Simulation summary

When BaLaV2O6 [P4_2/mmc] is calculated with r2SCAN+U, the volume is 12 A^3/atom. We ran DFT (r2SCAN) on AgNbO3 [C2/m] and found that its ρ is 5.80 g/cm³, its energy relative to the most stable decomposition products is -19 meV atom⁻¹ and its atomization energy per atom is 5.66 eV atom⁻¹. Measurements on AgNbO3 (phase not stated) find a density of 6.8 g/cm³ (theoretical (X-ray) density). We ran DFT (r2SCAN) on dithulium trisulfide [Immm] and found that its E_f is -2.4 eV atom⁻¹. We ran DFT (r2SCAN) on HfFeSi3 [C222_1] and found that its theoretical bandgap is 0.0 eV. We ran r2SCAN+rVV10 on GaSnSb [P6_3mc] and found that its ρ is 5.60 g/cm³, its energy relative to the most stable decomposition products is 53 meV atom⁻¹, its atomization energy per atom is 3.18 eV atom⁻¹ and its electronic DOS g(EF) is 0.03 per eV per atom. When ordered GeSe0.5S0.5 [Pm] is calculated with r2SCAN+rVV10, the theoretical Eg^dir is 0.60 eV and the theoretical Eg (with SOC) is 0.14 eV. In the lab, GeSe0.5S0.5 (alloy, Pnma) shows a smallest direct gap of 1.38 eV (polarised absorption and photoreflectance) and a band gap of 1.28 eV (optical absorption). We ran DFT (r2SCAN) on barium zirconium trisulfide [Cmcm] and found that its shear elastic modulus is 40 GPa and its modulus of elasticity is 99 GPa. When BaZrS3 (Pnma) is measured, the Young's modulus is 84.2 GPa (single crystal, nanoindentation). We ran hybrid DFT (HSE06) on ordered CdTe0.25Se0.75 [Pmm2] and found that its theoretical bandgap is 1.3 eV. When V3CoNi2Si3 [Pnma] is calculated with DFT (r2SCAN), the maximum local moment m_max is 1.39 μ_B, the magnetic polarization J is 0.00 T, the absolute value of the spin polarization at EF is 0.00 % and the FM stabilisation energy against the most favourable competing order is -34 meV per magnetic atom. We ran DFT (r2SCAN) on Nb2PdSn2 [Imma] and found that its theoretical bandgap is 0.0 eV. When Ti2NbB6 [P6/mmm] is calculated with DFT (r2SCAN), the net magnetization is 0.0 Bohr magnetons per atom. We ran hybrid DFT (HSE06) on Tl2CoF6 [F-43m] and found that its theoretical Eg^dir is 2.73 eV.